First-principles data

## L12 Fe3Ga in Pm-3m
WC results
magnetization M: 1.71 μB/atom

## WTeS in C2/m, nanosheet, 1 layer
HSE06@PBE results
VBM depth below vacuum: 4.96 eV

## gamma-CuBr in F-43m, (110) face, 7.9 Å film
RPBE results
CBM depth below vacuum: 3.75 eV

## Ti in P6/mmm, (10-10) face, 5.1 Å film
LDA results
theoretical E_gap: 0.00 eV
measured: bulk Ti (P63/mmc): band gap = 0 eV (a metal, no gap)

## Mg3H2Cl4, (100)-cut slab, about 7 Å thick (on the ordered crystal's own axes), with F for the outermost Cl
PBE results
theoretical direct band gap: 4.711 eV

## wurtzite AlSb in P6_3mc, (10-10) face, 11.3 Å film
MS2 results
VBM depth below vacuum: 5.09 eV
measured: AlSb (phase not stated): ionisation energy = 5.22 eV (photothreshold)

## ordered Mg0.5Zn0.5O in Pmc2_1, Cu_Zn center, 1 in 8
PBEsol results
M_tot per cell: 1 μB
maximum atom-resolved spin moment: 0.580 μB

## ordered Sn0.5Si0.5O2 in P-42_1m, (100) face, 8.9 Å film
vdW-DF-cx results
VBM depth below vacuum: 7.79 eV